Relaxed structures from a DFT study of Pt on B's site in BN (F-43m)

They can include metastable forms and reference structures, such as a clean host or a free molecule. Learned potentials proposed many of the starting structures, and made any amorphous part.

A periodic cell (B139N140Pt, charge -3), relaxed in r2SCAN with forces of up to 0.11 eV/Å left:
280
Lattice="0 -10.829 -7.2194 10.829 7.2194 0 7.2194 0 10.829" pbc="T T T"
N 2.769 -8.064 -6.309
N 1.141 -9.689 -6.079
N 9.689 -4.749 -6.081
B 3.619 -9.015 -5.399
B 1.82 -7.21 -5.405
B 5.416 -7.221 -5.406
B 7.212 -5.426 -5.401
B 9.012 -3.641 -5.403
B 10.861 -1.79 -5.403
N 0.91 -8.06 -4.455
N 4.524 -8.117 -4.497
N 2.722 -6.305 -4.508
N 6.308 -6.326 -4.499
N 4.522 -4.512 -4.515
N 8.064 -4.52 -4.454
N 6.318 -2.707 -4.514
N 9.926 -2.706 -4.495
N 2.765 -9.919 -4.45
B 1.814 -9.009 -3.6
B 3.615 -7.214 -3.605
B 7.215 -7.226 -3.599
B 1.814 -5.413 -3.612
B 5.415 -5.416 -3.605
B 9.01 -5.427 -3.597
B 3.621 -3.614 -3.616
B 7.205 -3.618 -3.595
B 10.825 -3.608 -3.616
B 9.033 -1.811 -3.615
B 10.838 0.022 -3.593
N 2.712 -8.107 -2.695
N 6.317 -8.125 -2.698
N 4.515 -6.314 -2.705
N 8.114 -6.327 -2.691
N 2.721 -4.521 -2.716
N 6.305 -4.511 -2.694
N 9.92 -4.516 -2.699
N 4.529 -2.715 -2.718
N 8.117 -2.705 -2.7
N 11.727 -2.7 -2.706
N 6.322 -0.904 -2.712
N 9.924 -0.893 -2.701
N 8.12 0.9 -2.709
N 11.733 0.923 -2.692
B 3.608 -9.015 -1.804
B 5.413 -7.215 -1.804
B 3.614 -5.414 -1.807
B 7.215 -5.412 -1.805
B 10.823 -5.417 -1.805
B 1.819 -3.617 -1.817
B 5.414 -3.614 -1.803
B 9.022 -3.61 -1.808
B 12.625 -3.604 -1.815
B 3.622 -1.819 -1.818
B 7.221 -1.806 -1.807
B 10.827 -1.799 -1.811
B 5.414 -0.005 -1.807
B 9.024 0.002 -1.806
B 12.634 0.013 -1.803
B 7.22 1.803 -1.804
B 10.831 1.818 -1.8
N 1.139 -1.141 -1.139
N 4.503 -8.108 -0.911
N 8.122 -8.123 -0.901
N 2.704 -6.307 -0.902
N 6.318 -6.303 -0.915
N 9.924 -6.321 -0.898
N 4.525 -4.525 -0.901
N 8.121 -4.51 -0.9
N 11.727 -4.511 -0.903
N 2.767 -2.765 -0.911
N 6.319 -2.708 -0.901
N 9.924 -2.704 -0.902
N 13.517 -2.701 -0.92
N 4.521 -0.909 -0.906
N 8.12 -0.901 -0.899
N 11.724 -0.893 -0.904
N 6.316 0.898 -0.902
N 9.922 0.906 -0.9
N 8.114 2.699 -0.901
N 11.733 2.71 -0.902
N 9.925 4.494 -0.901
B 5.403 -9.011 -0.008
B 3.603 -7.208 -0.004
B 7.211 -7.205 -0.015
B 5.417 -5.415 -0.005
B 9.023 -5.417 0.001
B 12.631 -5.413 0.001
B 3.625 -3.624 -0.009
B 7.219 -3.61 0
B 10.828 -3.608 -0.004
B 14.419 -3.598 -0.02
B 1.816 -1.816 -0.031
B 5.411 -1.807 -0.001
B 9.023 -1.804 -0.002
B 12.626 -1.796 -0.01
B 3.603 -0.004 0.001
B 7.215 -0.001 0.002
B 10.824 0.007 -0.002
B 5.404 1.796 0.006
B 9.019 1.809 0.004
B 12.63 1.817 -0.001
B 7.2 3.59 0.011
B 10.826 3.619 0.002
B 9.01 5.401 0.032
N 6.309 -8.062 0.845
N 15.28 -2.697 0.842
N 4.502 -6.3 0.894
N 8.124 -6.31 0.898
N 11.729 -6.319 0.901
N 2.706 -4.511 0.903
N 6.319 -4.51 0.902
N 9.928 -4.509 0.9
N 13.527 -4.511 0.895
N 4.519 -2.712 0.905
N 8.123 -2.706 0.903
N 11.727 -2.702 0.897
N 2.725 -0.903 0.903
N 6.317 -0.905 0.905
N 9.923 -0.901 0.903
N 13.517 -0.888 0.89
N 4.514 0.899 0.91
N 8.116 0.899 0.907
N 11.722 0.909 0.9
N 6.3 2.688 0.908
N 9.916 2.702 0.909
N 8.061 4.452 0.913
N 11.726 4.497 0.903
B 7.189 -9.013 1.794
B 5.402 -7.207 1.791
B 9.018 -7.225 1.813
B 7.218 -5.418 1.802
B 10.831 -5.415 1.805
B 5.412 -3.608 1.804
B 9.025 -3.612 1.804
B 12.638 -3.606 1.8
B 16.23 -3.578 1.791
B 3.604 -1.796 1.798
B 7.217 -1.806 1.806
B 10.83 -1.803 1.802
B 14.427 -1.789 1.788
B 1.817 0.032 1.82
B 5.408 -0.002 1.81
B 9.021 0.001 1.807
B 12.625 0.012 1.798
B 7.21 1.797 1.813
B 10.82 1.812 1.807
B 14.428 1.815 1.8
B 9.008 3.598 1.821
B 12.619 3.618 1.797
B 10.794 5.403 1.82
N 6.079 -9.689 2.469
N 8.123 -8.104 2.707
N 6.313 -6.309 2.7
N 9.936 -6.311 2.704
N 4.507 -4.507 2.705
N 8.125 -4.512 2.705
N 11.735 -4.509 2.702
N 15.323 -4.51 2.706
N 6.32 -2.709 2.708
N 9.928 -2.707 2.704
N 13.531 -2.7 2.697
N 4.519 -0.905 2.717
N 8.122 -0.906 2.709
N 11.728 -0.898 2.703
N 15.282 -0.84 2.694
N 6.315 0.895 2.717
N 9.922 0.899 2.711
N 13.515 0.923 2.704
N 8.109 2.689 2.722
N 11.721 2.707 2.714
N 13.531 4.516 2.707
N 11.728 6.319 2.728
N 9.913 4.453 2.769
B 9.039 -9.013 3.642
B 7.221 -7.226 3.606
B 10.851 -7.203 3.619
B 5.412 -5.415 3.604
B 9.03 -5.421 3.607
B 12.647 -5.409 3.611
B 7.221 -3.613 3.609
B 10.836 -3.612 3.604
B 14.448 -3.607 3.606
B 5.414 -1.805 3.612
B 9.027 -1.808 3.61
B 12.641 -1.803 3.601
B 16.232 -1.79 3.575
B 3.626 0.009 3.632
B 7.218 -0.005 3.617
B 10.829 0 3.61
B 14.422 0.022 3.595
B 5.417 1.804 3.622
B 9.018 1.796 3.621
B 12.623 1.815 3.606
B 10.814 3.593 3.632
B 14.43 3.616 3.605
B 12.622 5.425 3.608
N 8.129 -6.315 4.508
N 11.752 -6.302 4.513
N 6.317 -4.513 4.507
N 9.936 -4.514 4.505
N 13.538 -4.511 4.514
N 4.51 -2.709 4.51
N 8.127 -2.713 4.508
N 11.738 -2.709 4.502
N 15.326 -2.706 4.507
N 6.32 -0.907 4.516
N 9.931 -0.907 4.508
N 13.535 -0.896 4.502
N 17.147 -0.882 4.508
N 4.527 0.904 4.533
N 8.12 0.893 4.519
N 11.731 0.902 4.511
N 15.336 0.914 4.509
N 9.924 2.686 4.532
N 13.532 2.71 4.513
N 11.729 4.507 4.523
N 13.538 6.317 4.519
B 7.225 -5.424 5.406
B 10.842 -5.412 5.414
B 5.416 -3.609 5.412
B 9.033 -3.619 5.407
B 12.645 -3.61 5.411
B 7.223 -1.81 5.418
B 10.841 -1.811 5.406
B 14.447 -1.812 5.399
B 5.419 0.002 5.428
B 9.026 -0.009 5.421
B 12.643 -0.004 5.404
B 16.253 -0.001 5.402
B 7.218 1.801 5.426
B 10.825 1.793 5.425
B 14.441 1.808 5.412
B 9.019 3.599 5.424
B 12.631 3.612 5.417
B 14.437 5.417 5.415
N 8.128 -4.529 6.297
N 6.318 -2.715 6.308
N 9.941 -2.719 6.298
N 8.129 -0.913 6.311
N 11.751 -0.905 6.296
N 15.344 -0.903 6.312
N 6.317 0.904 6.319
N 9.933 0.892 6.316
N 13.539 0.903 6.313
N 17.145 0.91 6.319
N 11.732 2.703 6.32
N 15.341 2.711 6.317
N 13.536 4.512 6.321
N 15.335 6.316 6.313
B 7.231 -3.629 7.199
B 9.04 -1.821 7.208
B 12.644 -1.81 7.209
B 7.222 -0.004 7.228
B 10.851 -0.015 7.202
B 14.445 -0.005 7.211
B 9.017 1.79 7.227
B 12.637 1.802 7.221
B 16.246 1.806 7.218
B 10.824 3.601 7.226
B 14.444 3.615 7.224
B 16.253 5.423 7.223
N 8.132 -2.768 8.06
N 6.319 -0.904 8.104
N 9.989 -0.916 8.062
N 8.122 0.897 8.106
N 11.742 0.9 8.117
N 9.926 2.702 8.125
N 13.54 2.707 8.122
N 17.145 2.703 8.116
N 15.343 4.514 8.124
B 7.251 -1.819 9.011
B 9.038 -0.034 9.013
B 10.828 1.793 9.034
B 12.635 3.608 9.027
B 16.252 3.613 9.033
B 14.442 5.423 9.032
N 9.947 0.898 9.929
N 11.739 2.709 9.926
N 13.532 4.507 9.925
Pt 7.22 0 10.825

A periodic cell (B139N140Pt, charge -2, atomic moments summing to 0.8 μB), relaxed in r2SCAN with forces of up to 0.19 eV/Å left:
280
Lattice="0 -10.829 -7.2194 10.829 7.2194 0 7.2194 0 10.829" pbc="T T T"
N 2.754 -8.08 -6.308
N 1.097 -9.727 -6.089
N 9.721 -4.721 -6.074
B 3.624 -9.02 -5.399
B 1.815 -7.205 -5.406
B 5.417 -7.222 -5.407
B 7.207 -5.421 -5.398
B 8.999 -3.633 -5.384
B 10.85 -1.778 -5.385
N 2.757 -9.921 -4.457
N 0.907 -8.065 -4.461
N 4.522 -8.118 -4.5
N 2.72 -6.308 -4.51
N 6.31 -6.325 -4.5
N 4.522 -4.513 -4.517
N 8.067 -4.517 -4.455
N 6.317 -2.705 -4.515
N 9.922 -2.704 -4.491
B 1.811 -9.009 -3.595
B 3.614 -7.214 -3.606
B 7.216 -7.225 -3.599
B 1.813 -5.413 -3.614
B 5.415 -5.415 -3.606
B 9.011 -5.427 -3.591
B 3.622 -3.614 -3.618
B 7.201 -3.613 -3.593
B 10.823 -3.608 -3.609
B 9.025 -1.805 -3.609
B 10.833 0.025 -3.592
N 2.71 -8.108 -2.698
N 6.317 -8.124 -2.7
N 4.514 -6.315 -2.708
N 8.114 -6.326 -2.691
N 2.722 -4.522 -2.718
N 6.307 -4.51 -2.696
N 9.92 -4.516 -2.698
N 4.531 -2.716 -2.719
N 8.116 -2.704 -2.699
N 11.726 -2.701 -2.705
N 6.319 -0.904 -2.71
N 9.922 -0.891 -2.7
N 8.119 0.902 -2.709
N 11.732 0.923 -2.695
B 3.606 -9.015 -1.805
B 5.414 -7.213 -1.807
B 3.616 -5.414 -1.807
B 7.214 -5.411 -1.806
B 10.825 -5.417 -1.803
B 1.822 -3.623 -1.817
B 5.415 -3.615 -1.804
B 9.021 -3.609 -1.805
B 12.625 -3.605 -1.813
B 3.629 -1.822 -1.819
B 7.219 -1.804 -1.805
B 10.825 -1.798 -1.809
B 5.415 -0.004 -1.807
B 9.021 0.004 -1.805
B 12.633 0.014 -1.802
B 7.219 1.803 -1.805
B 10.83 1.817 -1.8
N 1.14 -1.142 -1.149
N 4.503 -8.107 -0.914
N 8.124 -8.123 -0.905
N 2.704 -6.307 -0.904
N 6.319 -6.302 -0.916
N 9.925 -6.321 -0.899
N 4.526 -4.524 -0.902
N 8.121 -4.511 -0.901
N 11.727 -4.511 -0.903
N 2.769 -2.766 -0.91
N 6.318 -2.708 -0.901
N 9.925 -2.704 -0.902
N 13.516 -2.701 -0.921
N 4.521 -0.909 -0.906
N 8.119 -0.9 -0.899
N 11.724 -0.893 -0.906
N 6.317 0.899 -0.901
N 9.922 0.907 -0.901
N 8.116 2.7 -0.901
N 11.733 2.71 -0.902
N 9.929 4.501 -0.899
B 5.403 -9.007 -0.017
B 3.603 -7.206 -0.006
B 7.215 -7.199 -0.023
B 5.417 -5.413 -0.007
B 9.025 -5.415 0.001
B 12.633 -5.415 -0.001
B 3.628 -3.628 -0.006
B 7.219 -3.61 -0.001
B 10.828 -3.607 -0.003
B 14.415 -3.601 -0.025
B 1.823 -1.828 -0.035
B 5.413 -1.808 0
B 9.022 -1.803 -0.001
B 12.625 -1.795 -0.01
B 3.606 -0.007 0.002
B 7.216 -0.001 0.003
B 10.824 0.008 -0.002
B 5.408 1.797 0.004
B 9.02 1.807 0.004
B 12.63 1.815 -0.001
B 7.202 3.592 0.008
B 10.829 3.616 0.005
B 8.998 5.387 0.043
N 6.31 -8.058 0.839
N 15.279 -2.695 0.839
N 4.502 -6.299 0.892
N 8.124 -6.31 0.897
N 11.731 -6.319 0.9
N 2.706 -4.512 0.903
N 6.318 -4.511 0.901
N 9.928 -4.51 0.9
N 13.528 -4.511 0.896
N 4.52 -2.712 0.904
N 8.122 -2.707 0.902
N 11.728 -2.702 0.897
N 2.722 -0.905 0.903
N 6.318 -0.904 0.906
N 9.924 -0.9 0.902
N 13.517 -0.886 0.889
N 4.515 0.898 0.908
N 8.118 0.9 0.907
N 11.722 0.91 0.9
N 6.305 2.691 0.908
N 9.918 2.702 0.909
N 8.074 4.464 0.916
N 11.728 4.496 0.905
B 7.182 -8.994 1.763
B 5.399 -7.2 1.788
B 9.022 -7.224 1.807
B 7.219 -5.416 1.802
B 10.832 -5.416 1.802
B 5.414 -3.609 1.804
B 9.026 -3.611 1.803
B 12.637 -3.606 1.8
B 16.213 -3.566 1.763
B 3.607 -1.802 1.801
B 7.219 -1.807 1.806
B 10.829 -1.802 1.801
B 14.421 -1.785 1.788
B 1.825 0.023 1.837
B 5.41 -0.004 1.81
B 9.022 0 1.807
B 12.625 0.013 1.799
B 7.212 1.797 1.813
B 10.823 1.81 1.808
B 14.428 1.814 1.8
B 9.013 3.593 1.825
B 12.624 3.613 1.801
B 10.802 5.388 1.84
N 6.084 -9.684 2.459
N 8.12 -8.11 2.705
N 6.313 -6.309 2.7
N 9.935 -6.313 2.704
N 4.508 -4.509 2.705
N 8.125 -4.512 2.704
N 11.735 -4.511 2.702
N 15.331 -4.506 2.709
N 6.32 -2.71 2.708
N 9.929 -2.708 2.703
N 13.531 -2.7 2.697
N 4.518 -0.906 2.716
N 8.122 -0.905 2.709
N 11.729 -0.898 2.702
N 15.281 -0.838 2.694
N 6.315 0.896 2.715
N 9.923 0.9 2.71
N 13.515 0.924 2.703
N 8.111 2.691 2.721
N 11.723 2.706 2.715
N 13.532 4.512 2.709
N 11.729 6.316 2.733
N 9.916 4.455 2.769
B 9.048 -9.002 3.644
B 7.218 -7.223 3.604
B 10.848 -7.207 3.614
B 5.412 -5.414 3.605
B 9.029 -5.42 3.606
B 12.644 -5.411 3.61
B 7.222 -3.613 3.608
B 10.836 -3.612 3.603
B 14.445 -3.603 3.608
B 5.414 -1.808 3.611
B 9.027 -1.808 3.608
B 12.64 -1.801 3.602
B 16.223 -1.78 3.57
B 3.627 0.005 3.632
B 7.218 -0.005 3.616
B 10.83 0 3.609
B 14.418 0.025 3.595
B 5.418 1.804 3.621
B 9.021 1.796 3.621
B 12.624 1.813 3.606
B 10.818 3.589 3.634
B 14.433 3.612 3.606
B 12.627 5.418 3.614
N 8.127 -6.316 4.507
N 11.748 -6.307 4.513
N 6.317 -4.513 4.506
N 9.936 -4.515 4.503
N 13.538 -4.512 4.512
N 4.51 -2.71 4.51
N 8.127 -2.712 4.507
N 11.738 -2.709 4.501
N 15.325 -2.704 4.507
N 6.319 -0.907 4.514
N 9.931 -0.907 4.507
N 13.535 -0.894 4.502
N 17.145 -0.881 4.507
N 4.525 0.904 4.53
N 8.121 0.894 4.517
N 11.732 0.902 4.511
N 15.334 0.914 4.508
N 9.925 2.687 4.532
N 13.532 2.71 4.512
N 11.729 4.505 4.524
N 13.538 6.316 4.52
B 7.223 -5.423 5.405
B 10.841 -5.412 5.412
B 5.414 -3.611 5.411
B 9.033 -3.619 5.404
B 12.644 -3.609 5.41
B 7.223 -1.81 5.414
B 10.842 -1.81 5.403
B 14.443 -1.806 5.401
B 5.419 0.001 5.423
B 9.028 -0.007 5.417
B 12.642 -0.002 5.403
B 16.246 0.003 5.405
B 7.22 1.802 5.422
B 10.828 1.794 5.421
B 14.438 1.808 5.412
B 9.022 3.6 5.422
B 12.632 3.609 5.418
B 14.437 5.414 5.415
N 8.127 -4.53 6.295
N 6.317 -2.715 6.305
N 9.943 -2.72 6.296
N 8.13 -0.913 6.308
N 11.753 -0.905 6.295
N 15.341 -0.9 6.313
N 6.317 0.904 6.315
N 9.936 0.893 6.313
N 13.538 0.903 6.312
N 17.144 0.911 6.317
N 11.732 2.703 6.319
N 15.339 2.71 6.316
N 13.535 4.51 6.319
N 15.336 6.315 6.31
B 7.228 -3.634 7.193
B 9.043 -1.823 7.198
B 12.643 -1.808 7.208
B 7.224 -0.002 7.22
B 10.856 -0.013 7.196
B 14.441 -0.002 7.213
B 9.022 1.793 7.22
B 12.636 1.803 7.219
B 16.242 1.807 7.218
B 10.827 3.603 7.222
B 14.442 3.613 7.222
B 16.249 5.419 7.218
N 8.133 -2.771 8.057
N 6.319 -0.902 8.1
N 9.992 -0.915 8.059
N 8.125 0.898 8.1
N 11.742 0.899 8.116
N 9.928 2.702 8.122
N 13.538 2.706 8.121
N 17.144 2.703 8.117
N 15.342 4.514 8.122
B 7.262 -1.84 8.983
B 9.056 -0.043 8.985
B 10.829 1.795 9.028
B 12.635 3.608 9.024
B 16.248 3.614 9.029
B 14.443 5.421 9.028
N 9.941 0.894 9.929
N 11.738 2.707 9.926
N 13.533 4.509 9.926
Pt 7.211 -0.006 10.798

A periodic cell (B139N140Pt, atomic moments summing to 2.4 μB), relaxed in r2SCAN with forces of up to 0.27 eV/Å left:
280
Lattice="0 -10.829 -7.2194 10.829 7.2194 0 7.2194 0 10.829" pbc="T T T"
N 2.756 -8.076 -6.311
N 1.109 -9.72 -6.111
N 9.718 -4.719 -6.11
B 3.631 -9.014 -5.401
B 1.819 -7.199 -5.405
B 5.416 -7.221 -5.41
B 7.199 -5.426 -5.402
B 8.971 -3.633 -5.361
B 10.854 -1.75 -5.362
N 2.753 -9.92 -4.463
N 0.909 -8.073 -4.466
N 4.521 -8.119 -4.503
N 2.717 -6.308 -4.509
N 6.31 -6.323 -4.503
N 4.518 -4.511 -4.514
N 8.076 -4.519 -4.465
N 6.318 -2.706 -4.513
N 9.928 -2.707 -4.505
B 1.815 -9.01 -3.589
B 3.614 -7.215 -3.606
B 7.216 -7.225 -3.601
B 1.809 -5.413 -3.611
B 5.412 -5.415 -3.606
B 9.012 -5.427 -3.586
B 3.618 -3.613 -3.616
B 7.201 -3.61 -3.591
B 10.826 -3.609 -3.605
B 9.022 -1.802 -3.606
B 10.83 0.023 -3.59
N 2.71 -8.112 -2.698
N 6.318 -8.124 -2.701
N 4.513 -6.316 -2.706
N 8.116 -6.324 -2.695
N 2.716 -4.519 -2.713
N 6.308 -4.511 -2.698
N 9.922 -4.514 -2.702
N 4.524 -2.713 -2.714
N 8.118 -2.705 -2.702
N 11.729 -2.702 -2.707
N 6.319 -0.903 -2.709
N 9.924 -0.896 -2.703
N 8.12 0.901 -2.708
N 11.732 0.917 -2.696
B 3.608 -9.02 -1.804
B 5.414 -7.215 -1.807
B 3.614 -5.417 -1.805
B 7.217 -5.411 -1.803
B 10.827 -5.417 -1.802
B 1.818 -3.629 -1.816
B 5.417 -3.613 -1.801
B 9.022 -3.608 -1.802
B 12.627 -3.609 -1.809
B 3.633 -1.818 -1.817
B 7.22 -1.803 -1.803
B 10.825 -1.8 -1.804
B 5.418 -0.002 -1.807
B 9.021 0.002 -1.803
B 12.632 0.008 -1.8
B 7.218 1.801 -1.806
B 10.827 1.811 -1.801
N 1.109 -1.109 -1.109
N 4.506 -8.113 -0.909
N 8.123 -8.123 -0.902
N 2.705 -6.311 -0.901
N 6.318 -6.307 -0.911
N 9.926 -6.319 -0.9
N 4.522 -4.521 -0.901
N 8.122 -4.51 -0.901
N 11.729 -4.512 -0.904
N 2.754 -2.753 -0.909
N 6.318 -2.707 -0.9
N 9.925 -2.705 -0.903
N 13.522 -2.704 -0.915
N 4.517 -0.907 -0.905
N 8.12 -0.901 -0.9
N 11.726 -0.897 -0.904
N 6.316 0.899 -0.902
N 9.923 0.905 -0.901
N 8.116 2.702 -0.903
N 11.732 2.709 -0.902
N 9.927 4.505 -0.9
B 5.403 -9.012 -0.02
B 3.604 -7.211 -0.003
B 7.219 -7.2 -0.018
B 5.418 -5.412 -0.003
B 9.026 -5.412 0
B 12.631 -5.415 -0.001
B 3.629 -3.628 -0.001
B 7.221 -3.608 0.001
B 10.828 -3.608 -0.002
B 14.416 -3.607 -0.022
B 1.858 -1.858 -0.024
B 5.417 -1.807 0.002
B 9.023 -1.804 0.001
B 12.625 -1.8 -0.006
B 3.615 -0.003 0.001
B 7.218 -0.002 0.002
B 10.824 0.003 0
B 5.411 1.798 0.001
B 9.019 1.803 0.002
B 12.631 1.808 0.002
B 7.198 3.587 0.003
B 10.826 3.607 0.002
B 8.969 5.36 0.025
N 6.31 -8.075 0.857
N 4.505 -6.305 0.897
N 8.124 -6.312 0.899
N 11.731 -6.318 0.901
N 2.706 -4.511 0.904
N 6.319 -4.511 0.903
N 9.928 -4.51 0.901
N 13.531 -4.512 0.897
N 4.517 -2.711 0.905
N 8.123 -2.707 0.903
N 11.729 -2.704 0.899
N 15.293 -2.699 0.854
N 2.714 -0.902 0.902
N 6.317 -0.904 0.905
N 9.925 -0.901 0.902
N 13.523 -0.892 0.894
N 4.513 0.9 0.907
N 8.118 0.9 0.905
N 11.725 0.907 0.902
N 6.304 2.693 0.906
N 9.92 2.704 0.907
N 8.074 4.464 0.911
N 11.727 4.507 0.902
B 16.19 -3.585 1.75
B 7.196 -8.971 1.751
B 5.402 -7.196 1.792
B 9.027 -7.216 1.803
B 7.221 -5.412 1.803
B 10.831 -5.412 1.802
B 5.417 -3.609 1.807
B 9.025 -3.609 1.804
B 12.632 -3.608 1.8
B 3.613 -1.807 1.808
B 7.22 -1.806 1.806
B 10.828 -1.804 1.803
B 14.416 -1.79 1.79
B 5.415 -0.004 1.809
B 9.023 -0.001 1.806
B 12.625 0.008 1.802
B 7.213 1.795 1.81
B 10.824 1.805 1.808
B 14.432 1.812 1.805
B 9.009 3.586 1.82
B 12.631 3.608 1.808
B 1.857 0.024 1.859
B 10.802 5.361 1.861
N 6.111 -9.72 2.5
N 8.121 -8.115 2.708
N 6.315 -6.312 2.703
N 9.933 -6.313 2.704
N 4.51 -4.51 2.707
N 8.124 -4.512 2.706
N 11.735 -4.51 2.703
N 15.334 -4.51 2.707
N 6.319 -2.709 2.709
N 9.928 -2.707 2.705
N 13.534 -2.703 2.7
N 4.516 -0.906 2.713
N 8.122 -0.904 2.708
N 11.729 -0.9 2.704
N 15.294 -0.854 2.697
N 6.316 0.897 2.713
N 9.924 0.9 2.71
N 13.521 0.917 2.706
N 8.113 2.693 2.718
N 11.726 2.707 2.712
N 13.534 4.513 2.708
N 11.728 6.319 2.716
N 9.916 4.465 2.756
B 9.079 -8.972 3.634
B 7.22 -7.215 3.607
B 10.852 -7.199 3.61
B 5.412 -5.411 3.608
B 9.029 -5.414 3.605
B 12.64 -5.41 3.607
B 7.221 -3.611 3.608
B 10.833 -3.61 3.604
B 14.436 -3.607 3.607
B 5.417 -1.808 3.612
B 9.026 -1.807 3.608
B 12.634 -1.802 3.604
B 16.19 -1.75 3.582
B 3.63 0.001 3.633
B 7.22 -0.005 3.613
B 10.829 0 3.609
B 14.418 0.024 3.604
B 5.42 1.803 3.618
B 9.022 1.795 3.618
B 12.627 1.81 3.61
B 10.824 3.589 3.633
B 14.437 3.611 3.61
B 12.633 5.413 3.615
N 8.127 -6.317 4.509
N 11.746 -6.305 4.512
N 6.317 -4.513 4.509
N 9.932 -4.514 4.507
N 13.538 -4.511 4.513
N 4.511 -2.709 4.511
N 8.125 -2.711 4.509
N 11.736 -2.708 4.505
N 15.335 -2.708 4.507
N 6.319 -0.906 4.515
N 9.929 -0.905 4.51
N 13.536 -0.898 4.506
N 17.148 -0.894 4.508
N 4.524 0.903 4.527
N 8.121 0.896 4.517
N 11.731 0.902 4.512
N 15.337 0.909 4.511
N 9.925 2.692 4.526
N 13.534 2.709 4.513
N 11.731 4.508 4.519
N 13.537 6.315 4.516
B 7.22 -5.419 5.408
B 10.838 -5.409 5.413
B 5.414 -3.611 5.411
B 9.029 -3.616 5.405
B 12.637 -3.608 5.412
B 7.221 -1.81 5.413
B 10.837 -1.808 5.405
B 14.438 -1.802 5.411
B 5.419 -0.002 5.42
B 9.027 -0.005 5.414
B 12.64 0 5.408
B 16.242 0.006 5.413
B 7.221 1.802 5.418
B 10.83 1.798 5.42
B 14.438 1.809 5.415
B 9.024 3.603 5.422
B 12.634 3.609 5.418
B 14.438 5.412 5.415
N 8.125 -4.525 6.302
N 6.317 -2.713 6.312
N 9.937 -2.716 6.303
N 8.127 -0.909 6.314
N 11.746 -0.904 6.302
N 15.342 -0.902 6.314
N 6.317 0.903 6.319
N 9.931 0.897 6.316
N 13.539 0.903 6.315
N 17.144 0.907 6.318
N 11.733 2.705 6.319
N 15.341 2.709 6.317
N 13.536 4.512 6.319
N 15.338 6.314 6.314
B 7.222 -3.632 7.197
B 9.039 -1.82 7.196
B 12.641 -1.805 7.213
B 7.222 -0.003 7.216
B 10.853 -0.006 7.199
B 14.44 0 7.217
B 9.027 1.802 7.218
B 12.638 1.805 7.219
B 16.241 1.805 7.218
B 10.83 3.608 7.22
B 14.439 3.61 7.219
B 16.243 5.412 7.215
N 8.13 -2.755 8.074
N 6.319 -0.902 8.114
N 9.976 -0.912 8.074
N 8.121 0.898 8.116
N 11.738 0.901 8.118
N 9.928 2.705 8.122
N 13.538 2.707 8.121
N 17.143 2.705 8.118
N 15.341 4.512 8.122
B 7.245 -1.86 8.97
B 9.08 -0.027 8.971
B 10.835 1.804 9.023
B 12.634 3.609 9.021
B 16.241 3.605 9.024
B 14.435 5.414 9.022
N 9.936 0.899 9.928
N 11.736 2.708 9.925
N 13.534 4.509 9.924
Pt 7.222 0.002 10.828
